Q: What does PBEsol give for a (010) slab of C3Ta2V (C2/c, No. 15) (4.6 Å thick film)?
A: The surface energy γ is 3.48 J m⁻².

Q: What does r2SCAN give for F3MgN3Pt3 (Pm, No. 6) (remark: doubtful: it includes the strain energy of another functional's geometry)?
A: The E_form is -0.58 eV atom⁻¹.

Task: estimate the PBE result for GePb3SSeTe2 (Pmm2, No. 25).
Answer: average distance from Ge to its 6 nearest neighbors 3.051 Å

Task: estimate the SevenNet-0 (machine-learned potential) result for AlBiLaO6Sc (R3, No. 146) (remark: doubtful: the cell and its end members may not have kept one structure).
Answer: mixing enthalpy with respect to R3 Sc2BiAlO6 and R3 La2BiAlO6 48.61 meV/atom

Q: What does PBEsol give for a (100) slab of ThCr2Si2-type As2BaNi2 (4.1 Å thick film)?
A: The density of states within about 0.2 eV of the Fermi energy is 0.641 states/eV per atom.

Task: estimate the PET-OMAD-S (machine-learned potential) result for CdZn2S2Se (Imm2).
Answer: atomic volume 21.9 Å^3/atom

Task: estimate the PBE result for O4ScTa (I41md, No. 109).
Answer: reciprocal of the direction-averaged inverse hole effective mass 2.061 m₀

Task: estimate the PET-OMat-S (machine-learned potential) result for Ag2Cu3NiSn2 (Amm2, No. 38).
Answer: Hill-averaged shear modulus GH 29.77 GPa, Young's modulus (Voigt–Reuss–Hill average) 81.01 GPa and ν (Hill average) 0.361

Q: What does PBEsol give for Mn_Ba^0 in BaMnO3 (P63mc, No. 186) (30 atoms per supercell)?
A: The net spin magnetization integrated over the cell is 22.93 μ_B.

Q: What does HSEsol give for a nanosheet of Pt4S3Se3Te2 (remark: doubtful)?
A: The E_vac − E_CBM is 4.72 eV.

Task: estimate the PBEsol result for Nb5O4S4Ta (Pm, No. 6) (remark: doubtful: the cell and its end members may not have kept one structure).
Answer: mixing enthalpy with respect to Pm Nb3S2O2 and Pm Ta3S2O2 -2.631 meV/atom

Task: estimate the PBEsol result for the (001) surface of Co (Fm-3m) (5.2 Å film).
Answer: surface energy γ 2.99 J m⁻²
Experimentally, Co (Fm-3m) has a mean surface energy of 1.95 J/m² (solid-vapour, near melting point).

Task: estimate the r2SCAN+D3(BJ)-ATM result for Zn substituting for Al (site 1 of 2) in Al2TaNbO8 (Cm) (1 in 6) (remark: doubtful: it includes the strain energy of another functional's geometry).
Answer: ΔE_sub 6.49 eV

Q: What does PET-OMAD-S (machine-learned potential) give for cubic BAs (F-43m)?
A: The atomic volume is 13.6 Å^3/atom.
In the lab, it shows a volume of 13.63 Å³/atom (diffraction).

Task: estimate the PBE+D3(BJ) result for Cl substituting for Se (next to 3 Ta) in TaSnS2Se2 (P3m1) (12.5% Cl) (remark: doubtful).
Answer: density of states within about 0.4 eV of the Fermi energy 0.307 states/eV per atom

Q: What does MACE-MPA-0+D3(BJ) (machine-learned potential) give for a (100) slab of Hg5S4Se (I-4m2, No. 119) (4.2 Å thick film)?
A: The surface energy γ is 0.29 J m⁻².